First-principles data

Crystal, Space group, Theory, Volume per atom [Å³/atom], measured
NaCa(BF4)(SO4), I-4m2, r²SCAN+rVV10, 11.7, -
Cr3SnC6SbTe2, P2_1/m, r2SCAN, 18.7, -
NaSr7Al4Nb4O24, P-43m, r2SCAN, 11.8, -
stannite Cu2ZnSiS4, -, r2SCAN, 17.9, "Cu2ZnSiS4 (Pmn21): volume = 18.26 Å³/atom (296 K, diffraction)"
CuTi8N7, P4_332, r2SCAN, 10.1, -
CrNb2O3, P4/mmm, r2SCAN, 11.7, -
Ba16Sr7CuU8O48, P-1, HSE06, 17.0, -
ordered AlSb0.5As0.5, P6_3mc, r²SCAN+rVV10, 25.9, -
SnS, R3m, r²SCAN+rVV10, 24.5, SnS (Pnma): volume = 24.19 Å³/atom (diffraction)
Au, R-3c, r²SCAN+rVV10, 17.8, Au (Fm-3m): volume = 16.96 Å³/atom (diffraction)
ordered NiGa0.5Al0.5, P4/mmm, PBEsol, 11.8, -
PdAlIrSiTe2, P2_1/c, r²SCAN+rVV10, 19.9, -
BiAl(BO3)2, R-3c, r2SCAN, 10.2, -
NaCa2Hf5Al6C10, P-3m1, r2SCAN, 13.9, -
AlPS4, I-4, HSE06+D3, 21.1, AlPS4 (P222): volume = 23.99 Å³/atom (diffraction)
LiSr2Mg2AlN4, P2_1/m, r2SCAN, 13.6, -